Compound	Symmetry	System	experimental value	Theory	Remark	Result
Al3GaSb2Bi2	No. 42	-3% [010] uniaxial strain	-	r2SCAN	-	softest optical mode frequency at q = 0 (negative if unstable) 52.82 cm⁻¹
ZrMo	No. 129	-	-	PET-OMAD-S (machine-learned potential)	-	heat of formation 0.0 eV/atom
ZrNbSiC	No. 186	-	-	HSEsol+SOC	-	cell volume per atom 14 Å^3/atom
scheelite CaWO4	-	-	bulk modulus 80.54 GPa (tetragonal, 293 K, Hill average of measured adiabatic single-crystal elastic constants)	PBEsol	-	bulk modulus 82 GPa
YRuPO	No. 129	-	-	r2SCAN	-	heat of formation -2.2 eV/atom
HfZr2MoN4	No. 10	-	-	PET-OMat-S (machine-learned potential)	-	cell volume per atom 11 Å^3/atom
Au3Pd	No. 25	-	Au3Pd (alloy, Fm-3m): formation enthalpy -32 kJ/mol (298 K, direct reaction calorimetry)	HSE06	doubtful: it includes the strain energy of another functional's geometry	heat of formation -0.1 eV/atom
Cs2HgGeSe4	No. 121	uniaxially strained by -3.6% along [110], zero transverse strain	-	PBEsol	without LO-TO splitting	highest Γ-point phonon frequency 265 cm⁻¹
K2Pb2S3	No. 12	-	-	HSE06	-	heat of formation -0.8 eV/atom
LiScIrAs	No. 216	-	-	MS2	-	density of states within about 0.2 eV of the Fermi energy 0.079 states/eV per atom
SrYCuS3	No. 63	-	-	r2SCAN	-	direction-averaged hole mass mh (harmonic mean) 0.704 m_0
SrWO4	No. 88	at the lattice parameters of BaWO4	-	DD-r2SCANH+SOC	-	theoretical min. direct gap 7.839 eV